hybrid DFT (HSE06) gives Ba₂HfSTe₂Se (Immm) a lattice constant a of 4.965 Å, a lattice constant b of 5.199 Å, a lattice constant c of 17.52 Å, a density of 6.017 g/cm³, a mean distance to the nearest neighbour of 2.888 Å and a shortest distance from S to its first shell of neighbours of 2.482 Å.
DFT (r2SCAN) predicts that Ca2Au5Al2 (P4/mmm) has a lattice constant a of 4.605 Å, a lattice constant c of 8.628 Å, a density of 10.16 g/cm³, a mean distance to the nearest neighbour of 2.717 Å, a shortest distance from Au to its first shell of neighbours of 2.524 Å and a longest distance from Au to its first shell of neighbours of 3.256 Å.
r2SCAN+D3(BJ) predicts that C₆H₁₂O₂ (P1̄) has a lattice constant a of 4.631 Å, a lattice constant b of 7.471 Å, a lattice constant c of 9.823 Å, a density of 1.176 g/cm³ and a mean distance to the nearest neighbour of 1.116 Å. As measured, it has a = 4.727, b = 7.696, c = 10.139 Å (single crystal, 150 K, single-crystal X-ray diffraction, on the paper's own axes).
DFT (r2SCAN) gives Sc₂Cr₂CSi₂ (C2/m) (+1% uniaxial strain along [001]) a lattice constant a of 10.34 Å, a lattice constant b of 3.478 Å, a lattice constant c of 6.769 Å, a density of 4.357 g/cm³, a mean distance to the nearest neighbour of 2.158 Å and a shortest distance from Cr to its first shell of neighbours of 1.878 Å.
DFT (r2SCAN) predicts that PdTe₂ (Pa3̄) (at 4 GPa) has a lattice constant a of 6.568 Å, a density of 8.478 g/cm³, a mean distance to the nearest neighbour of 2.715 Å and a mean distance from the Te site to its 4 nearest neighbours of 2.771 Å. In the lab, PdTe2 (Cd(OH)2 (C6) type, P-3m1) at ambient pressure shows a density of 8.33 g/cm³ (single crystal, pycnometry).
DFT (r2SCAN) predicts that Hf2Ni3CuAl2 (P3m1) (at 3 GPa) has a lattice constant a of 4.058 Å, a lattice constant c of 7.906 Å, a density of 9.583 g/cm³, a mean distance to the nearest neighbour of 2.475 Å, a shortest distance from Al to its first shell of neighbours of 2.400 Å and a longest distance from Al to its first shell of neighbours of 2.471 Å.
DFT (r2SCAN) predicts that Au₅Ag₄Sb (P3m1) (at 4 GPa) has a lattice constant a of 4.493 Å, a lattice constant c of 11.30 Å, a density of 12.93 g/cm³, a mean distance to the nearest neighbour of 2.717 Å, a shortest distance from Sb to its first shell of neighbours of 2.769 Å and a longest distance from Sb to its first shell of neighbours of 3.249 Å.
DFT (r2SCAN) predicts that HfTiV₂N₄ (Pmm2) (+1.6% uniaxial strain along [001]) has a lattice constant a of 3.011 Å, a lattice constant b of 4.265 Å, a lattice constant c of 6.103 Å, a density of 8.142 g/cm³, a mean distance to the nearest neighbour of 2.083 Å and a shortest distance from Ti to its first shell of neighbours of 2.063 Å.